DFT results

Q: What does r2SCAN give for ScSe3 [Cmcm, orthorhombic]?
A: The incompressibility is 46 GPa.

Q: What does r2SCAN give for AlScCO [P63mc, hexagonal]?
A: The incompressibility is 185 GPa.

Q: What does r2SCAN give for BeGeAs2 [I-42d]?
A: The incompressibility is 77 GPa.

Q: What does r2SCAN give for InZnTi6 [Pm-3, cubic]?
A: The incompressibility is 108 GPa.

Task: estimate the r2SCAN result for Ti4GeSi7 [I212121, orthorhombic].
Answer: incompressibility 146 GPa

Q: What does r2SCAN give for Ti3O4 [I4/mmm]?
A: The incompressibility is 233 GPa.

Q: What does r2SCAN give for RhIr [R-3m]?
A: The incompressibility is 333 GPa.

Task: estimate the r2SCAN+rVV10 result for BaGeS3 [P21/c, monoclinic].
Answer: incompressibility 31 GPa

Q: What does r2SCAN+rVV10 give for Sc3Te4 [R3m, rhombohedral]?
A: The incompressibility is 34 GPa.

Q: What does r2SCAN give for MgSc3N [Pm-3m, cubic]?
A: The incompressibility is 96 GPa.

Task: estimate the r2SCAN result for BeZn4S5 [I-4m2, tetragonal].
Answer: incompressibility 82 GPa

Task: estimate the r2SCAN result for CoMn3Si4 [R3, rhombohedral].
Answer: incompressibility 186 GPa

Task: estimate the r2SCAN result for Ni2B [I4/mcm].
Answer: incompressibility 277 GPa
In experiments on Ni2B (I4/mcm), the bulk modulus is 236.8 GPa (powder, high-pressure X-ray diffraction).

Task: estimate the r2SCAN result for NASICON-type AgHf2P3O12.
Answer: incompressibility 125 GPa

Task: estimate the r2SCAN+rVV10 result for titanium trisulphide (TiS3) [P21/m, monoclinic].
Answer: incompressibility 44 GPa

Q: What does PBEsol give for Pd2PrAs2 [I4/mmm, tetragonal]?
A: The incompressibility is 119 GPa.

Q: What does r2SCAN give for MoCaN3 [C2/m, monoclinic]?
A: The incompressibility is 113 GPa.

Task: estimate the r2SCAN result for 2H-CuAlO2 [P63/mmc].
Answer: incompressibility 188 GPa
Experimentally, CuAlO2 (R-3m) has a bulk modulus of 200 GPa (high-pressure X-ray diffraction).

Task: estimate the r2SCAN result for Al5Cu2Dy [Immm, orthorhombic].
Answer: incompressibility 103 GPa

Task: estimate the r2SCAN result for tr6-calcium disilicide.
Answer: incompressibility 67 GPa

Q: What does r2SCAN give for InHf4N3 [P63/mmc]?
A: The incompressibility is 198 GPa.

Q: What does r2SCAN give for zircon-type samarium chromate(V)?
A: The incompressibility is 131 GPa.

Q: What does r2SCAN give for beta-thorium disilicide?
A: The incompressibility is 114 GPa.

Task: estimate the r2SCAN result for L12 yttrium trialuminide.
Answer: incompressibility 82 GPa

Q: What does r2SCAN give for ilmenite-type VCuO3 [R-3, rhombohedral]?
A: The incompressibility is 168 GPa.

Task: estimate the r2SCAN result for Ag2MgSr [Pnma, orthorhombic].
Answer: incompressibility 40 GPa

Task: estimate the r2SCAN result for FeSbTe [P21/c, monoclinic].
Answer: incompressibility 71 GPa

Q: What does r2SCAN+rVV10 give for Sc5GeTe4 [R-3m, rhombohedral]?
A: The incompressibility is 71 GPa.

Q: What does r2SCAN give for La3BiO6 [P21/m]?
A: The incompressibility is 91 GPa.

Q: What does r2SCAN give for InCoTc [I4mm, tetragonal]?
A: The incompressibility is 175 GPa.

Q: What does r2SCAN give for lanthanum zirconium oxide pyrochlore?
A: The incompressibility is 170 GPa.
When it is measured, the bulk modulus is 168 GPa (powder, synchrotron XRD in a diamond anvil cell).

Q: What does r2SCAN give for α-titanium carbosilicide?
A: The incompressibility is 194 GPa.
In experiments on it, the bulk modulus is 206 GPa (diamond-anvil cell XRD).